* cadmium tantalum oxide (Cd₂Ta₃O₈) (C2/m, no. 12), in the Mg₂Ta₃O₈ lattice: DFT-HSE06 theoretical Eg 0.0 eV
* ordered Hf₁.₅Ti₀.₅CrSi₂ (Amm2, no. 38), +2% axial strain along [100] at fixed cross-section: DFT-r2SCAN mean nearest-neighbour distance 2.494 Å, minimum first-shell distance around Ti 2.548 Å, longest Ti–neighbour distance in the first coordination sphere 2.698 Å
* BaSeP₂O₈ (C2/m, no. 12), ε_biax = -4.5% in the (001) plane, all other strains zero: DFT-PBEsol E_strain 34.66 meV/atom, mean in-plane stress σ∥ (positive = tensile) -9.468 GPa
* MgFePd₆ intermetallic (P4/mmm, no. 123): PET-OMat-S (machine-learned potential) (remark: without LO-TO splitting) highest Γ-point phonon frequency 247 cm⁻¹
* SnCl2 (Fm-3m): vdW-DF-cx energy per atom referenced to the Pnma structure 63.12 meV/atom
* ZrSiS (P4/nmm, no. 129), -3% equibiaxial strain in (110): DFT-PBEsol (remark: without LO-TO splitting) highest Γ-point phonon frequency 442 cm⁻¹ [measured: unstrained ZrSiS (tetragonal PbFCl-type, P4/nmm): highest zone-centre phonon 347 cm⁻¹ (single crystal, 300 K, Raman spectroscopy)]
* ordered CdSe₀.₅Te₀.₅ (P3m1, no. 156): DFT-r2SCAN compression modulus 44 GPa
* ruthenium silicide (Ru₅Si₃) (Cmmm, no. 65), in the Co₅Si₃ lattice: r²SCAN-L density of states within about 0.2 eV of the Fermi energy 0.914 states/eV per atom
* 4Hb-TaS2 (P63/mmc), +1.5% biaxial strain in the (0001) plane, other dimensions held: r²SCAN+D3(BJ) mean nearest-neighbour distance 2.477 Å, minimum first-shell distance around S 2.471 Å, longest S–neighbour distance in the first coordination sphere 2.484 Å
* InAl4Sb4As (I-4): DFT-r2SCAN reciprocal of the direction-averaged inverse hole effective mass 0.195 m0, G_Hill 32.28 GPa, VRH-averaged elastic modulus E 81.35 GPa, elastic stiffness c11 93.14 GPa, elastic stiffness c12 34.93 GPa
* CS₂ (Cmce, no. 64): PET-OMAD-S+D3(BJ) (machine-learned potential) (remark: doubtful: it relaxed to a cell whose proportions differ from the given one's by over 8%; without LO-TO splitting) highest Γ-point phonon frequency 1553 cm⁻¹ [measured: highest zone-centre phonon 1530 cm⁻¹ (ATR infrared)]
* Pd8Cu3 (C2/m): EAM (force field) (remark: without LO-TO splitting) highest Γ-point phonon frequency 218 cm⁻¹
* MgSn2O3 (C2/m): r²SCAN+D3(BJ) theoretical smallest direct gap 2.331 eV
* Ga4SeS3 (C2/m), C2/m order with 50% unlike pairs: HSE06+D3 average volume per atom 23 Å³/atom
* CrGaF6 (P-3): DFT-PBEsol average volume per atom 12 Å³/atom
* Ag₅Cu₂Au intermetallic (Pm, no. 6): MACE-MPA-0 (machine-learned potential) energy relative to the ordered Pmm2 structure 16.55 meV/atom
* Ti₂Cu₂Co₂ZnAl (P4̄m2, no. 115): DFT-r2SCAN average volume per atom 13 Å³/atom
* LaTi7O12 (Im-3): MACE-MPA-0 (machine-learned potential) compression modulus 221 GPa
* ordered Sr₀.₅Ca₀.₅NbO₃ (Pmn2₁, no. 31), uniaxial strain ∥ [010]: +2.25%: DFT-r2SCAN a-axis length 7.952 Å, b-axis length 5.798 Å, c 5.555 Å, density ρ 5.311 g/cm^3, mean nearest-neighbour distance 2.125 Å, minimum first-shell distance around Sr 2.537 Å
* Mo₃Fe intermetallic (Pm3̄n, no. 223), in the V₃Fe lattice: DFT-PBEsol compression modulus 492 GPa
* Ag₂SiSe₃ (Cc, no. 9): DD-PBE0 theoretical Eg 1.1 eV
* Co₄PtNi intermetallic (P6̄m2, no. 187): HSEsol net spin moment 1.5 Bohr magnetons per atom
* Bi₂Si₃O₉ (P6₃/m, no. 176), uniaxial strain ∥ [11̄00]: +1.2%: PET-OMAD-S (machine-learned potential) E_strain 0.693 meV/atom, stress along the uniaxial loading direction (positive for tension) 1.336 GPa
* AuNi₂IO₆ (R3, no. 146): DFT-HSE06 net spin moment 0.4 Bohr magnetons per atom
* stillwellite-type CaBPO₅: DFT-r2SCAN theoretical Eg 6.2 eV
* lead mercury sulfide (Pb₄HgS₅) (I4/mmm, no. 139): DFT-r2SCAN (remark: doubtful: the gap is so narrow that the bands may be inverted) effective mass of electrons 0.22 m0
* TiZrS2Se2 (C2/m): r²SCAN+D3(BJ) Ti-site bond length averaged over the 6 nearest neighbours 2.495 Å
* Sc₄RhCo₂Hg intermetallic (R3̄m, no. 166), +1.2% equibiaxial strain in (0001): DFT-r2SCAN (remark: doubtful) average volume per atom 18 Å³/atom
* SiTe (Imma, no. 74): r²SCAN+rVV10 density of states within about 0.2 eV of the Fermi energy 0.111 states/eV per atom
* sodium scandium tantalum oxide (NaScTa₂O₆) (Fm3̄m, no. 225): MACE-MPA-0 (machine-learned potential) compression modulus 207 GPa
* tin selenide (SnSe) (F4̄3m, no. 216): DFT-HSE06 (remark: doubtful: it includes the strain energy of another functional's geometry) energy per atom referenced to the I4/mmm structure 253.5 meV/atom
* YNi₂Ga intermetallic (P6₃/mmc, no. 194): DFT-PBEsol E_form -0.6 eV atom⁻¹